Simulation summary

Task: estimate the PET-OMAD-S (machine-learned potential) result for orthorhombic CaCl2 (Pnnm) (remark: without LO-TO splitting).
Answer: highest zone-center phonon frequency 246 cm-1

Task: estimate the GGA-PBEsol result for CsRbHfI6 (F-43m) (remark: without LO-TO splitting).
Answer: highest zone-center phonon frequency 152 cm-1

Task: estimate the GGA-PBE result for Ga2AlAs3 (P3m1, No. 156) (remark: without LO-TO splitting).
Answer: highest zone-center phonon frequency 354 cm-1

Task: estimate the r²SCAN result for ordered CaHf0.5Zr0.5O3 (P4/mmm, No. 123) (remark: without LO-TO splitting).
Answer: highest zone-center phonon frequency 836 cm-1

Q: What does rev-vdW-DF2 give for InBN2 (P-6m2, No. 187) (remark: without LO-TO splitting)?
A: The highest zone-center phonon frequency is 874 cm-1.

Task: estimate the PET-MAD-S 1.6 (machine-learned potential) result for Ti6CN5 (P2/m, No. 10) (remark: without LO-TO splitting).
Answer: highest zone-center phonon frequency 632 cm-1

Task: estimate the GGA-PBE result for PbCdSeTe (R3m, No. 160) (under an applied pressure of 8 GPa) (remark: without LO-TO splitting).
Answer: highest zone-center phonon frequency 149 cm-1

Task: estimate the PET-OMat-S (machine-learned potential) result for ordered IrGe0.5Si0.5 (P4/mmm, No. 123) (remark: without LO-TO splitting).
Answer: highest zone-center phonon frequency 406 cm-1

Experiment gives unstrained KF (Fm-3m) a highest zone-centre phonon of 185.8 cm⁻¹.
Task: estimate the r2SCAN+D3(BJ)-ATM result for KF (Fm-3m) (-2% uniaxial strain along [001]) (remark: without LO-TO splitting).
Answer: highest zone-center phonon frequency 235 cm-1

Task: estimate the PET-OMat-S (machine-learned potential) result for HfTaN (Pm, No. 6) (remark: without LO-TO splitting).
Answer: highest zone-center phonon frequency 565 cm-1

Q: What does MACE-MPA-0 (machine-learned potential) give for ordered Ge0.5Si0.5O2 (Cmmm, No. 65) (under uniaxial strain of +2.4% in the [001] direction) (remark: without LO-TO splitting)?
A: The highest zone-center phonon frequency is 852 cm-1.

Task: estimate the BLYP result for AlB2-type WB2 (P6/mmm) (remark: without LO-TO splitting).
Answer: highest zone-center phonon frequency 793 cm-1

Experiment gives unstrained SiC (3-layer polytype, F-43m) a highest zone-centre phonon of 795 cm⁻¹ (Raman).
Q: What does GFN1-xTB (tight binding) give for 2H-SiC (P63mc, No. 186) (under uniaxial strain of -1.5% in the [11-20] direction) (remark: without LO-TO splitting)?
A: The highest zone-center phonon frequency is 716 cm-1.

Task: estimate the GGA-PBEsol result for Ge3SiO8 (P2/m) (remark: without LO-TO splitting).
Answer: highest zone-center phonon frequency 862 cm-1

Q: What does vdW-DF-C09 give for Li3Bi (P63/mmc, No. 194) (under uniaxial strain of +2.4% in the [11-20] direction) (remark: without LO-TO splitting)?
A: The highest zone-center phonon frequency is 408 cm-1.

Experimentally, unstrained Si (4-layer polytype, P63/mmc) has a highest zone-centre phonon of 516 cm⁻¹ (powder, Raman at room temperature).
Q: What does modified Tersoff (force field) give for hexagonal diamond Si (under uniaxial strain of +0.8% in the [0001] direction) (remark: without LO-TO splitting)?
A: The highest zone-center phonon frequency is 616 cm-1.